DFT results

InGa7N8 in P3m1, neutral In-on-Ga antisite (site 7 of 7), 48-atom cell
functional: HSE06@PBE
theoretical widest gap near the Fermi level: 2.077 eV
theoretical gap between filled and empty levels: 2.077 eV

MgO$_3$Zn$_2$ in Imm2, No. 44, +1% in-plane biaxial strain, (100)-oriented (pseudocubic {110})
functional: LDA
theoretical widest gap near the Fermi level: 1.362 eV
theoretical gap between filled and empty levels: 1.362 eV
lab value: MgO3Zn2 (alloy, P63mc): band gap 3.99 eV (film, optical transmission)

ordered In$_{0.5}$Ga$_{0.5}$AlO$_3$ in Cm, No. 8
functional: r²SCAN+D4
theoretical widest gap near the Fermi level: 3.110 eV
theoretical gap between filled and empty levels: 3.110 eV

3C-CSi
functional: r²SCAN
theoretical widest gap near the Fermi level: 1.729 eV
theoretical gap between filled and empty levels: 1.729 eV
lab value: band gap 2.36 eV (3C, 300 K)